tetragonal ScPb2SbO6 in P4/mmm
functional: HSE06
computed energy band gap: 3.4 eV

chalcopyrite MgSiN2 in I-42d, -3.6% biaxial strain in (001), no Poisson relaxation
functional: r²SCAN+D4
computed energy band gap: 4.1 eV
lab value: unstrained MgSiN2 (Pna21): band gap 5.6 eV (X-ray emission and absorption)

BaPbFeBiO6 in F-43m, no spin
functional: r2SCAN
computed energy band gap: 0.0 eV

rhombohedral Ga3AlO6 in R32, R32 ordering, 38% unlike pairs
functional: HSE06@PBE
computed energy band gap: 4.7 eV
lab value: Al0.5Ga1.5O3 (alloy, monoclinic beta, C2/m): band gap 5.15 eV (film, XPS energy loss onset)